Computed values

| Formula | Symmetry | Case | Functional | Remark | Atomic volume [Å3/atom] | measured |
|---|---|---|---|---|---|---|
| Pb$_{2}$MgZn$_{3}$S$_{6}$ | Pm | - | GGA-PBEsol | - | 22.6 | - |
| B$_{2}$Cl$_{3}$I$_{3}$ | P$\bar{6}$ | at 1.5 GPa | r2SCAN+D3(BJ) | - | 30.0 | - |
| CdSn$_{2}$Se$_{3}$ | I4/mmm | - | GGA-PBEsol | - | 25.1 | - |
| Pb$_{4}$Sn$_{2}$Se$_{5}$Te | P3m1 | at 4 GPa | optB88-vdW | - | 28.7 | - |
| W$_{2}$S$_{2}$SeTe | P3m1 | -2% biaxial strain in the (0001) plane | MACE-MPA-0+D3(BJ) (machine-learned potential) | - | 19.6 | - |
| AuPbBi | P3m1 | +1% biaxial strain in the (0001) plane | GGA-PBEsol | - | 28.3 | - |
| Co$_{3}$Pt$_{5}$ | P4/mmm | - | MACE-MPA-0 (machine-learned potential) | - | 14.1 | - |
| Hf$_{3}$TiP$_{4}$ | P$\bar{6}$m2 | - | r²SCAN | - | 17.3 | - |
| W$_{3}$S$_{2}$Se$_{2}$Te$_{2}$ | P3m1 | at 1.5 GPa | PET-OMat-S+D3(BJ) (machine-learned potential) | - | 20.4 | - |
| KNiO6I | P312 | +1.2% uniaxial strain along [0001] | r²SCAN | - | 14.5 | - |
| Na$_{2}$ZnSiTe$_{4}$ | I$\bar{4}$ | - | vdW-DF-C09 | doubtful: it relaxed to a cell whose proportions differ from the given one's by over 8% | 30.7 | - |
| Co$_{4}$N | Pm$\bar{3}$m | - | PET-OMat-S (machine-learned potential) | - | 10.3 | - |
| PtCu3 | P4/nmm | - | GGA-PBEsol | - | 12.3 | - |
| Ta$_{3}$NbAl$_{12}$ | Im$\bar{3}$m | - | rev-vdW-DF2 | - | 15.9 | - |
| Cu2HgGeS4 | Ama2 | - | GGA-PBEsol | - | 19.8 | Cu2HgGeS4 (I-42m): volume = 19.84 Å³/atom (diffraction) |
| Na2NiCrF7 | Imma | -1.5% biaxial strain in the (001) plane | SevenNet-l3i5+D3(BJ) (machine-learned potential) | - | 12.5 | unstrained Na2NiCrF7 (Imma): volume = 12.37 Å³/atom (diffraction) |